Simulation summary

Compound & Space group & System & Theory & Remark & Result & measured \\
\hline
Ba$_{2}$CuPd$_{3}$Zn$_{4}$ & C222 & uniaxially strained by -1% along [100] & DFT (PBEsol) & - & calculated band gap 0.00 eV & - \\
LaBi3Mo4N12 & C2 & - & PET-OMAD-S (machine-learned potential) & - & lowest zone-centre optic mode frequency (negative when imaginary) -53.58 cm⁻¹ & - \\
C$_{7}$H$_{8}$N$_{4}$Te & P2$_{1}$ & -1% isotropic strain within the (010) plane & HSE06+D3 & doubtful & conduction-band effective mass 4.57 m₀ & - \\
ScAuGa & P-6m2 & - & PET-MAD-S 1.6 (machine-learned potential) & - & Hill shear modulus 43.11 GPa; Young's modulus E in the Hill approximation 112.6 GPa; second-order elastic constant C$_{11}$ 181.4 GPa; second-order elastic constant C$_{12}$ 100.0 GPa; second-order elastic constant C$_{13}$ 57.55 GPa; second-order elastic constant C$_{33}$ 118.4 GPa & - \\
CClN & Pmmn & - & rVV10 & without LO-TO splitting & top zone-centre optical mode 2218 cm⁻¹ & highest zone-centre phonon 2210 cm⁻¹ (polycrystal, 78 K, Raman) \\
La5Nb2O12 & C2/m & +2.25% uniaxial strain along [100], other dimensions held & hybrid DFT (HSE06) & - & density of states N(E) averaged over approximately E$_{F}$ ± 0.4 eV 0.077 states/eV per atom & - \\
CaAgZnSi$_{2}$ & I$\bar{4}$m2 & - & HISS & - & B$_{0}$ 80 GPa & - \\
Pb$_{3}$Au$_{2}$Zn$_{2}$P$_{4}$ & P$\bar{3}$m1 & - & PET-OMat-S (machine-learned potential) & - & atomic volume 22.2 Å³ per atom & - \\
SrZn$_{2}$PbTe$_{4}$ & P2/m & - & WC & - & atomic volume 28.3 Å³ per atom & - \\
AuCl$_{3}$ & P2$_{1}$/c & -1.5% uniaxial deformation along [100], cell otherwise fixed & GW (G0W0 from r2SCAN) & - & calculated minimum direct band gap 3.665 eV & - \\
Ru$_{3}$Co$_{2}$Rh$_{3}$ & Pmm2 & under 2.5 GPa & DFT (r2SCAN) & - & calculated band gap 0.00 eV & - \\
LuAgPb & P6$_{3}$mc & - & DFT (PBEsol) & - & ΔH$_{f}$ -0.37 eV per atom & - \\